First-principles data

## KFe(HPO3)2 (space group P6_3mc)
r2SCAN+U results
remark: without LO-TO splitting
highest zone-center phonon frequency: 2561 cm-1

## rokühnite (FeCl2·2H2O)
r2SCAN+U+rVV10 results
volume: 12.1 Å³/atom
observed: volume 12.57 Å³/atom (diffraction)

## Cd5SeS4 (space group R3m), electrons
r2SCAN + spin-orbit coupling results
Seebeck coefficient at 300 K (doping 1e+18 per cm³): -251 μV/K
Seebeck coefficient at 300 K (doping 1e+19 per cm³): -91 μV/K
Seebeck coefficient at 300 K (doping 1e+20 per cm³): -27 μV/K

## Ti3P-type Ta3Si
GGA-PBEsol results
resistivity at 300 K (a): 140 μΩ cm
resistivity at 300 K (c): 120 μΩ cm

## TmP5 (space group P2_1/m), p-type transport
r2SCAN + spin-orbit coupling results
remark: The undoped crystal's own electrons and holes change the coefficient by 10 μV/K or more up to 10¹⁹ per cm³ at 600 K and up to 10²⁰ at 900 K, and the second set's often at heavier doping and lower temperature too. Those values, of which some even have their sign reversed, hang on the gap, and on giving electrons and holes the same relaxation time. r2SCAN usually makes a gap too narrow. In the DFT code and without spin-orbit coupling, HSE06 gives these bands a gap of 0.69 eV
Seebeck coefficient at 600 K (doping 1e+18 per cm³): -17 μV/K
Seebeck coefficient at 600 K (doping 1e+19 per cm³): 307 μV/K
Seebeck coefficient at 600 K (doping 1e+20 per cm³): 189 μV/K
Seebeck coefficient at 600 K (doping 1e+21 per cm³): 92 μV/K

## Ba2MgSi2O7 (space group P-421m), at 600 K
r²SCAN results
lattice thermal conductivity (a): 2.4 W/(m K)
lattice thermal conductivity (b): 2.4 W/(m K)
lattice thermal conductivity (c): 1.5 W/(m K)

## Sr3As2 (space group P-3m1)
r2SCAN+rVV10 results
vibrational free energy (50 K): 20 meV/atom
vibrational free energy (100 K): 13 meV/atom
vibrational free energy (200 K): -14 meV/atom
vibrational free energy (298 K): -53 meV/atom
vibrational free energy (600 K): -217 meV/atom
vibrational free energy (1000 K): -494 meV/atom

## CuTaO3 (space group R-3), electrons
r2SCAN + spin-orbit coupling results
remark: The undoped crystal's own electrons and holes change the coefficient by 10 μV/K or more up to 10¹⁸ per cm³ at 900 K, and the second set's often at heavier doping and lower temperature too. Those values hang on the gap, and on giving electrons and holes the same relaxation time. r2SCAN usually makes a gap too narrow. HSE06 gives these bands a gap of 2.93 eV
Seebeck coefficient at 300 K (doping 1e+18 per cm³): -768 μV/K
Seebeck coefficient at 300 K (doping 1e+19 per cm³): -570 μV/K
Seebeck coefficient at 300 K (doping 1e+20 per cm³): -372 μV/K
Seebeck coefficient at 300 K (doping 1e+21 per cm³): -178 μV/K

## MgZn2Ti3O8 (space group C2/m)
r2SCAN+U and HSE06 results
highest polar longitudinal frequency: 728 cm-1

## Ba3In(BO3)3 (space group R-3)
r²SCAN results
highest phonon frequency: 1320 cm-1
highest longitudinal phonon frequency at gamma: 1313 cm-1
mean phonon frequency: 452 cm-1
Debye temperature of the mean phonon frequency: 867 K
widest phonon gap: 245 cm-1
zero point energy: 84.1 meV/atom

## MgHgZn2S4 (space group I-42m)
r²SCAN results
strongest Raman line: 53 cm-1
strongest Raman line percent of area: 31
strongest Raman line efficiency: 390 ×10⁻⁹ per cm per sr
total Raman efficiency: 1300 ×10⁻⁹ per cm per sr
mean electronic permittivity: 5.52

## Y3BiS6 (space group R-3)
r2SCAN+rVV10 results
remark: without LO-TO splitting
highest zone-center phonon frequency: 339 cm-1